Relaxed structures from a DFT study of Ir on Ca's site in CaF2 (Fm-3m)

They can include metastable forms and reference structures, such as a clean host or a free molecule. Learned potentials proposed many of the starting structures, and made any amorphous part.

A periodic cell (Ca19F40Ir, charge -3), relaxed in DD-RSH-CAM with forces of up to 0.26 eV/Å left:
60
Lattice="-2.7192 5.4383 8.1575 8.1575 5.4383 2.7192 -8.1575 5.4383 -2.7192" pbc="T T T"
F -5.697 7.883 -0.248
Ca -2.738 2.716 -0.073
Ca -2.876 8.137 -0.093
Ca -5.536 5.592 0.036
Ir 0.199 11.086 1.214
F -4.128 4.082 1.294
F -1.442 4.074 1.256
F 1.197 4.197 1.319
F -1.357 6.685 1.26
F 1.307 6.878 1.327
F 1.541 9.533 1.324
F -4.21 9.627 1.332
F -4.017 6.768 1.369
F 3.967 6.782 1.402
F -1.814 9.094 1.595
F -6.818 6.75 1.665
Ca -2.693 5.408 2.632
Ca -5.396 8.174 2.64
Ca 2.633 5.398 2.675
Ca -0.043 8.261 2.659
Ca -2.604 10.866 2.682
Ca 0.143 2.626 2.777
F -9.327 9.34 3.856
F -1.39 4.08 3.973
F -4.075 6.762 3.984
F -1.373 6.786 3.958
F 1.344 6.808 4.019
F 6.764 6.939 4.05
F -6.698 9.472 4.047
F -4.02 9.491 4.02
F -4.035 12.222 4.03
F 1.286 4.134 4.135
F 4.089 6.817 4.067
F 1.365 9.466 4.119
F -1.383 12.25 4.145
F -1.364 9.493 4.201
Ca -0.028 5.45 5.417
Ca -2.719 8.1 5.434
Ca 2.716 8.132 5.4
Ca -5.387 10.835 5.359
Ca -2.721 13.618 5.438
Ca -0.02 10.814 5.481
F -4.289 6.95 6.572
F -1.154 6.981 6.562
F -6.72 12.114 6.636
F 1.455 6.72 6.714
F -6.713 9.47 6.714
F -4.038 9.542 6.722
F 4.082 9.506 6.707
F -4.068 12.188 6.725
F 1.36 9.454 6.789
F -1.364 12.182 6.808
F -1.369 9.53 6.862
F 1.358 12.199 6.907
Ca -2.766 10.885 8.113
Ca 0.013 13.607 8.113
Ca 2.717 10.848 8.15
Ca -0.137 8.066 8.286
F 3.881 9.331 9.344
F 1.282 9.579 9.428

A periodic cell (Ca19F40Ir, charge -4, net moment 1 μB), relaxed in DD-RSH-CAM with forces of up to 0.11 eV/Å left:
60
Lattice="-2.7192 5.4383 8.1575 8.1575 5.4383 2.7192 -8.1575 5.4383 -2.7192" pbc="T T T"
F -6.569 7 -1.184
Ca -2.673 2.699 -0.049
Ca -5.435 5.457 -0.032
Ca -2.734 8.331 0.088
Ir -0.784 10.346 0.588
F -1.357 6.735 1.141
F -4.022 4.119 1.225
F -1.338 4.175 1.295
F 1.284 6.734 1.327
F -4.174 6.784 1.273
F -4.331 9.654 1.329
F 1.293 4.107 1.367
F 3.886 4.186 1.388
F -6.792 6.912 1.457
F 1.833 9.145 1.747
Ca -0.166 8.282 2.548
Ca -2.688 5.563 2.598
F -2.605 8.362 2.558
Ca -2.665 10.756 2.637
Ca -0.004 2.721 2.718
Ca 2.618 5.548 2.701
Ca -5.306 8.193 2.729
F -9.325 9.383 3.86
F -1.377 4.095 3.978
F -4.094 6.745 4.023
F -1.306 6.71 4.019
F 3.954 6.873 3.994
F -6.712 9.569 4.035
F -4.017 12.271 3.952
F 1.271 4.159 4.059
F 1.316 6.902 4.09
F -4.095 9.598 4.161
F -1.226 9.583 4.241
F 1.458 9.683 4.231
F -1.301 12.246 4.2
F 6.514 7.145 4.373
Ca -2.666 8.142 5.317
Ca -0.001 5.479 5.428
Ca 2.77 8.225 5.393
Ca -5.343 10.964 5.428
Ca -2.703 13.609 5.384
Ca 0.072 10.937 5.493
F -4.213 7.002 6.533
F -1.163 7.004 6.615
F 4.162 9.601 6.564
F -3.825 12.05 6.626
F -6.606 9.584 6.688
F 1.457 6.826 6.786
F -3.953 9.494 6.792
F 1.409 9.549 6.847
F -6.68 12.267 6.767
F 1.436 12.286 6.839
F -1.259 9.586 6.856
F -1.231 12.235 6.85
Ca -2.674 10.863 8.109
Ca 0.017 13.655 8.139
Ca 0.031 8.171 8.169
Ca 2.741 10.86 8.232
F 3.51 8.907 8.865
F 1.292 12.286 9.488

A periodic cell (Ca19F40Ir, charge -5), relaxed in DD-RSH-CAM with forces of up to 0.15 eV/Å left:
60
Lattice="-2.7192 5.4383 8.1575 8.1575 5.4383 2.7192 -8.1575 5.4383 -2.7192" pbc="T T T"
F -4.07 6.674 -1.352
F -6.643 6.974 -1.148
Ca -2.772 8.258 -0.052
Ca -2.615 2.649 -0.01
Ca -5.427 5.442 0.018
Ir -0.948 10.133 -0.02
F -1.435 6.654 1.085
F -3.979 4.096 1.32
F -1.309 4.124 1.334
F -4.179 6.763 1.315
F 1.297 4.099 1.355
F 3.805 4.124 1.428
F 3.957 6.807 1.358
F -4.402 9.642 1.352
F 1.181 6.747 1.498
F -6.761 6.907 1.456
F 1.704 9.298 1.624
Ca -0.278 8.348 2.259
F -2.554 8.438 2.439
Ca -2.72 10.751 2.422
Ca -2.668 5.571 2.632
Ca 2.608 5.553 2.742
Ca -0.022 2.768 2.815
Ca -5.284 8.177 2.778
F -9.142 9.333 3.83
F -3.967 12.222 3.884
F -1.383 4.273 3.998
F -3.963 6.814 3.997
F -1.202 6.871 3.96
F 4.015 6.879 3.984
F -1.157 9.804 4
F 1.248 4.163 4.077
F -6.611 9.612 4.072
F 1.457 6.861 4.234
F -4.03 9.607 4.162
F 1.54 9.699 4.284
F 6.567 7.111 4.498
F -1.218 12.519 4.458
Ca -2.633 8.204 5.292
Ca 0.022 5.526 5.417
Ca -5.296 11.021 5.43
Ca 2.791 8.237 5.543
Ca 0.086 10.991 5.514
Ca -2.812 13.775 5.607
F -4.258 7.111 6.451
F -1.193 6.989 6.607
F -3.704 12.007 6.609
F -1.314 9.54 6.737
F 4.179 9.684 6.715
F 1.402 6.814 6.828
F -6.603 9.515 6.757
F -3.971 9.531 6.837
F 1.521 12.327 6.841
F 1.318 9.599 6.864
F -1.09 12.123 7.092
Ca -2.649 10.839 8.137
Ca 0.03 8.131 8.184
Ca 0.111 13.684 8.153
F 2.991 8.354 8.418
Ca 2.786 10.709 8.444

A periodic cell (Ca19F40Ir, net moment 1 μB), relaxed in DD-RSH-CAM:
60
Lattice="-2.7192 5.4383 8.1575 8.1575 5.4383 2.7192 -8.1575 5.4383 -2.7192" pbc="T T T"
F -6.867 6.603 -1.613
F -4.139 6.795 -1.346
Ir 0.001 0.001 0.001
Ca -2.711 2.702 -0.039
Ca -5.438 5.378 -0.004
Ca 0.001 5.439 0.001
Ca -2.757 8.131 0.058
F -1.385 6.635 1.309
F -6.797 6.795 1.268
F -4.181 9.513 1.347
F -1.358 3.923 1.385
F 1.386 3.969 1.381
F -4.067 4.06 1.373
F 1.345 6.708 1.352
F -4.109 6.771 1.357
F 4.041 6.801 1.361
F 1.434 9.347 1.511
F -1.604 9.205 1.635
Ca 0.006 2.705 2.725
Ca -2.729 5.42 2.719
Ca 2.718 5.418 2.713
Ca -5.462 8.159 2.711
Ca -2.732 10.812 2.721
Ca -0.011 8.116 2.752
F 6.863 6.515 3.899
F -4.087 6.797 4.021
F -1.374 6.763 3.988
F -1.357 12.25 4.009
F 1.312 4.074 4.071
F 1.398 6.793 4.087
F 4.135 6.794 4.082
F -6.852 9.522 4.077
F -4.115 9.524 4.072
F 1.37 9.52 4.138
F -4.029 12.242 4.087
F -1.36 4.067 4.15
F -1.343 9.553 4.17
F -9.58 9.801 4.26
Ca 0.015 5.504 5.438
Ca -2.706 8.201 5.407
Ca 2.745 8.158 5.448
Ca -5.435 10.898 5.446
Ca 0.012 10.896 5.44
Ca -2.723 13.612 5.434
F -1.113 7.111 6.524
F -4.151 6.969 6.648
F 1.463 6.803 6.812
F -6.758 9.515 6.798
F 1.392 9.546 6.802
F -4.063 9.609 6.807
F -1.332 9.682 6.85
F -4.103 12.348 6.778
F 1.35 12.256 6.786
F -1.359 12.393 6.773
F 4.08 9.522 6.891
Ca 0.04 8.186 8.101
Ca 2.721 10.938 8.163
Ca -0.006 13.614 8.197
F 1.422 9.522 9.505
F 4.149 9.713 9.772

A periodic cell (Ca19F40Ir, charge +1), relaxed in HSE06 with forces of up to 0.16 eV/Å left:
60
Lattice="-2.7192 5.4383 8.1575 8.1575 5.4383 2.7192 -8.1575 5.4383 -2.7192" pbc="T T T"
F -6.939 6.696 -1.712
F -4.205 4.06 -1.33
F -4.19 6.794 -1.327
Ca -2.744 2.718 0.013
Ca -5.449 5.431 0.027
Ca -0.013 5.438 -0.001
Ca -2.789 8.095 0.073
F 0.999 9.629 1.233
F -1.38 6.614 1.326
F -6.807 6.807 1.253
F 1.391 6.843 1.344
F -4.215 9.51 1.337
F -1.372 3.908 1.388
F 1.383 4.039 1.373
F -4.076 4.069 1.378
F -4.126 6.758 1.423
F -1.681 9.176 1.651
Ca -0.001 2.744 2.747
Ca 2.726 5.433 2.706
Ca -0.073 8.11 2.737
Ca -5.474 8.173 2.729
Ca -2.771 10.791 2.746
Ca -2.74 5.409 2.756
F 6.89 6.418 3.964
F -1.401 6.77 3.99
F 1.365 9.505 3.993
F -1.376 12.251 4.004
F 1.31 4.089 4.074
F 1.391 6.803 4.06
F 4.14 6.794 4.07
F -6.885 9.521 4.087
F -4.137 9.512 4.096
F -4.055 12.226 4.083
F -1.37 4.064 4.153
F -4.11 6.811 4.163
F -1.345 9.545 4.166
F -9.635 9.896 4.192
Ca 0.025 5.525 5.411
Ca 2.729 8.143 5.428
Ca -2.673 8.206 5.42
Ca -0.006 10.905 5.401
Ca -2.745 13.572 5.41
Ca -5.471 10.883 5.451
F -1.064 7.14 6.505
F 1.381 9.558 6.734
F 1.47 6.806 6.82
F -4.137 9.473 6.813
F -1.365 9.702 6.831
F 1.33 12.246 6.779
F -4.129 12.277 6.784
F -1.373 12.408 6.769
F -3.747 6.689 6.923
F 4.061 9.508 6.904
Ca 0.043 8.22 8.083
Ca 2.704 10.884 8.131
Ca -0.001 13.598 8.144
F 1.444 9.522 9.483
F 1.459 12.255 9.486
F 4.193 9.62 9.87
Ir 5.427 10.879 10.872

A periodic cell (Ca19F40Ir, charge +1), relaxed in DD-RSH-CAM with forces of up to 0.16 eV/Å left:
60
Lattice="-2.7192 5.4383 8.1575 8.1575 5.4383 2.7192 -8.1575 5.4383 -2.7192" pbc="T T T"
Ir -8.143 5.439 -2.715
F -6.922 6.689 -1.742
F -4.187 4.059 -1.325
F -4.159 6.793 -1.32
Ca -2.726 2.725 0.016
Ca -5.412 5.432 0.038
Ca -2.76 8.098 0.079
F -6.779 6.809 1.25
F 0.993 9.631 1.227
F -1.354 6.605 1.324
F 1.424 6.841 1.344
F -4.193 9.509 1.338
F -1.348 3.896 1.392
F 1.409 4.039 1.38
F -4.049 4.07 1.387
F -4.098 6.76 1.425
F -1.668 9.161 1.665
Ca 2.751 5.431 2.713
Ca -0.051 8.113 2.737
Ca -5.445 8.175 2.731
Ca -2.742 10.783 2.743
Ca 0.026 2.754 2.76
Ca -2.712 5.414 2.759
F 6.915 6.381 3.955
F -1.373 6.77 3.986
F 1.395 9.508 3.992
F -1.345 12.251 4.004
F 1.334 4.091 4.083
F 1.413 6.805 4.061
F 4.164 6.796 4.068
F -6.857 9.518 4.09
F -4.106 9.51 4.097
F -4.028 12.223 4.075
F -1.348 4.063 4.155
F -4.087 6.807 4.166
F -1.32 9.544 4.172
F -9.609 9.933 4.202
Ca 0.049 5.532 5.415
Ca 2.752 8.139 5.427
Ca -2.641 8.202 5.421
Ca -5.443 10.883 5.446
Ca 0.019 10.9 5.399
Ca -2.719 13.559 5.397
F -1.026 7.153 6.493
F 1.405 9.554 6.733
F 1.501 6.805 6.82
F -4.117 9.472 6.814
F -1.338 9.709 6.834
F 1.355 12.244 6.771
F -4.102 12.276 6.779
F -1.345 12.419 6.766
F -3.685 6.681 6.931
F 4.086 9.506 6.909
Ca 0.067 8.216 8.08
Ca 2.718 10.882 8.119
Ca 0.033 13.59 8.143
Ca -2.706 10.876 8.157
F 1.467 9.522 9.478
F 1.495 12.255 9.484
F 4.23 9.626 9.901
